{"formula": "C3H7NO2", "sg": "P-1, triclinic", "xc": "mTASK", "remark": "doubtful", "CBM effective mass [m0]": 4.84}
{"formula": "FePSe", "sg": "P21/c", "case": "+1.5% uniaxial strain along [001]", "xc": "PBEsol", "remark": "doubtful: the gap is so narrow that the bands may be inverted", "CBM effective mass [m0]": 2.02}
{"formula": "Ag3AsSe3", "sg": "R3c", "case": "+1.5% biaxial strain in the (0001) plane", "xc": "PBEsol", "remark": "doubtful", "CBM effective mass [m0]": 0.39}
{"formula": "C5H13Cl3N2Zn", "sg": "P2_1, monoclinic", "case": "at 6 GPa", "xc": "r2SCAN+D3(BJ)", "CBM effective mass [m0]": 1.41}
{"formula": "RbMg4Bi3", "sg": "P4/mmm, tetragonal", "xc": "r2SCAN+D4", "CBM effective mass [m0]": 0.37}
{"formula": "Ga2AlP3", "sg": "Cm, monoclinic", "xc": "r2SCAN", "remark": "doubtful", "CBM effective mass [m0]": 0.29}
{"formula": "urea (CH4N2O)", "sg": "P-421m", "xc": "rVV10", "CBM effective mass [m0]": 0.75}
{"formula": "C6H16O14", "sg": "P-1", "xc": "HSE06+D3(BJ)", "CBM effective mass [m0]": 0.67}
{"formula": "CaB4O7", "sg": "Cmcm, orthorhombic", "case": "+3.6% biaxial strain in the (001) plane, other dimensions held", "xc": "mBJ", "remark": "doubtful", "CBM effective mass [m0]": 4.13}
{"formula": "Cd5SeTe4", "sg": "I-4", "xc": "PBEsol", "CBM effective mass [m0]": 0.05}
{"formula": "Te2SeSO8", "sg": "Cm, monoclinic", "case": "-0.8% uniaxial strain along [100]", "xc": "r2SCAN", "CBM effective mass [m0]": 0.57}
{"formula": "Mg3Zn3S2Se4", "sg": "P3m1, trigonal", "case": "at 4 GPa", "xc": "PBEsol", "CBM effective mass [m0]": 0.16}
{"formula": "GaB3N4", "sg": "Imm2, orthorhombic", "case": "at 6 GPa", "xc": "r2SCAN+D3(BJ)", "CBM effective mass [m0]": 0.43}
{"formula": "CsLaTi2O6", "sg": "P4/mmm", "xc": "PBEsol", "remark": "doubtful", "CBM effective mass [m0]": 0.61}
{"formula": "CsInTe2", "sg": "Ama2", "xc": "TASK", "CBM effective mass [m0]": 1.18}
{"formula": "Bi2O2Se", "sg": "I4/mmm, tetragonal", "case": "+1.5% uniaxial strain along [100], other dimensions held", "xc": "HSE06", "CBM effective mass [m0]": 0.18, "measured": "unstrained Bi2O2Se (tetragonal anti-ThCr2Si2 type, I4/mmm): electron mass = 0.17 m_e (single crystal, in the basal plane, Shubnikov-de Haas)"}